Crystal, Space group, System, measured, Method, Result
NaScBi2O6, R3, ε_biax = +1.5% in the (0001) plane, -, hybrid DFT (HSE06), calculated Eg^dir 1.635 eV
3R-ScCuO2, -, "uniaxial [0001] strain of -3.6%, laterally clamped", "unstrained ScCuO2 (3-layer polytype, R-3m): optical gap = 3.88 eV (powder, UV-vis absorption spectra)", sX-LDA, calculated Eg^dir 4.091 eV
Al4NSb3, I-42m, +4.5% strain applied along the [110] axis, -, HSE03+SOC, "calculated Eg^dir 0.522 eV; ΔE vs. the undeformed cell 13.68 meV atom⁻¹; σ (uniaxial, tension positive) 4.125 GPa"
rhombohedral aluminum carbide, R-3m, sheared by +1.8% between the [0001] and [11-20] axes, -, HLE17, calculated Eg^dir 2.656 eV
BeCN2, I-4m2, ε_biax = +3% in the (001) plane, -, DFT (r2SCAN), calculated Eg^dir 4.769 eV
LiSrP, P-6m2, -, -, CAM-B3LYP, calculated Eg^dir 4.505 eV
RbCuTe, P63/mmc, keeping the KCuTe lattice, -, BEEF-vdW, calculated Eg^dir 0.725 eV
SrMg2SbBi, P3m1, -, -, WC, calculated Eg^dir 0.909 eV
CaMg2H6, P4/mmm, ε_biax = +0.8% in the (110) plane, -, TASK, calculated Eg^dir 4.183 eV
LiVS3, Cm, -, -, r²SCAN+D3(BJ)-ATM, calculated Eg^dir 1.333 eV
InBiTa2O8, P-1, ε_biax = +1.6% in the (001) plane, -, DFT (PBEsol), calculated Eg^dir 3.091 eV
Na2PdS2, Immm, -, -, hybrid DFT (HSE06), calculated Eg^dir 2.350 eV
Al7P2As3Sb2, R3m, -, -, r²SCAN+D3(BJ), calculated Eg^dir 0.984 eV
Rb2InSbTe4, P2/m, keeping the Rb2YSbTe4 lattice, -, MGGAC, calculated Eg^dir 1.453 eV
InGa3N4, R3m, sheared by +2.25% between the [1-100] and [11-20] axes, "In0.25Ga0.75N (alloy, wurtzite, P63mc): band gap = 2.71 eV (film, spectroscopic ellipsometry)", PBEsol0, calculated Eg^dir 2.438 eV; ΔE vs. the undeformed cell 2.094 meV atom⁻¹; shear stress 2.471 GPa
AlN (aluminum nitride), F-43m, sheared by +2.4% between the [001] and [110] axes, "AlN (F-43m): smallest direct gap = 5.93 eV (film, spectroscopic ellipsometry)", DFT (r2SCAN), calculated Eg^dir 4.723 eV